Calculated properties

When N₃O₁₂RbSn₂ [R3̄] is calculated with DFT-PBEsol, the V/N is 11.1 Å³ per atom.

We ran PET-OMAD-S (machine-learned potential) on PtRu₂Ta [Fm3̄m] and found that its V/N is 14.9 Å³ per atom.

When CaO₂Zn [P3m1] is calculated with rigid-ion Morse (force field), the V/N is 15.0 Å³ per atom.

When O₂Si [Pccn] is calculated with DFT-PBEsol, the V/N is 14.0 Å³ per atom. When O2Si (P3221) is measured, the volume is 12.56 Å³/atom (diffraction).

When Br₂CsFPb [P4/mmm] (-1.5% uniaxial strain along [110]) is calculated with MACE-MPA-0+D3(BJ) (machine-learned potential), the V/N is 35.4 Å³ per atom.

When LaLuAl2O6 [R32] is calculated with DFT-PBE, the V/N is 10.7 Å³ per atom.

When NbS₈Ta [P422] is calculated with MACE-MPA-0 (machine-learned potential), the V/N is 19.2 Å³ per atom.

We ran DFT-PBEsol on wurtzite MgO [P63mc] and found that its V/N is 11.8 Å³ per atom. Experiment gives MgO (Fm-3m) a volume of 9.33 Å³/atom (298 K, diffraction).

We ran GFN1-xTB (tight binding) on Si₅Sn [Imm2] (at 1 GPa) and found that its V/N is 23.0 Å³ per atom.

When AuFeOSe [Cmme] is calculated with DFT-PBE, the V/N is 16.9 Å³ per atom.

We ran DFT-PBE on AlCHfTa [P3̄m1] (P-3m1 order with 0% unlike pairs) and found that its V/N is 15.5 Å³ per atom.

When BaCaHg₂O₄ [P4/mmm] is calculated with MACE-MPA-0 (machine-learned potential), the V/N is 17.1 Å³ per atom.

We ran DFT-PBEsol on AgAlS₂ [P3m1] (+2% uniaxial strain along [1-100]) and found that its V/N is 18.0 Å³ per atom. In experiments on unstrained AgAlS2 (P3m1), the volume is 18.14 Å³/atom (diffraction).

We ran r2SCAN+rVV10 on CNTi₂ [R3̄m] (at 2.5 GPa) and found that its V/N is 9.7 Å³ per atom.

When paraelectric LiO₃Ta is calculated with DFT-PBEsol, the V/N is 10.6 Å³ per atom. In the lab, LiO3Ta (R3c) shows a volume of 10.56 Å³/atom (diffraction).

When rutile-type CaCl₂ (at 6 GPa) is calculated with MACE-MPA-0 (machine-learned potential), the V/N is 25.4 Å³ per atom. Measurements on CaCl2 (Pnnm) at ambient pressure find a volume of 28.09 Å³/atom (diffraction).